DFT results

* hexagonal rubidium telluride (space group P6$_3$/mmc), pressurized to 3 GPa: revPBE+D3(BJ) volume 35.8 Å³ per atom
* MgSiO3 (space group R32): MACE-MPA-0+D3(BJ) (machine-learned potential) volume 8.7 Å³ per atom; vs measured: MgSiO3 (Pbca): volume = 10.42 Å³/atom (diffraction)
* orthorhombic calcium magnesium silicide (space group Pnma): PBEsol volume 22.3 Å³ per atom; vs measured: volume = 22.93 Å³/atom (296 K, diffraction)
* trigonal Sn$_3$Pb$_3$C$_4$Ge$_2$ (space group P3m1): rev-vdW-DF2 volume 21.7 Å³ per atom
* cubic Ga$_3$AlN$_4$ (space group P-43m), +1% strain applied along the [111] axis: rSCAN volume 11.4 Å³ per atom
* orthorhombic La$_2$IrAuSi$_2$ (space group Imm2), +1.5% strain applied along the [100] axis: PET-OMAD-S (machine-learned potential) volume 22.1 Å³ per atom
* orthorhombic Ta$_3$ZrC$_4$ (space group Cmmm): MS2 volume 11.4 Å³ per atom
* chalcopyrite silver gallium telluride: WC volume 29.8 Å³ per atom; vs measured: volume = 29.51 Å³/atom (diffraction)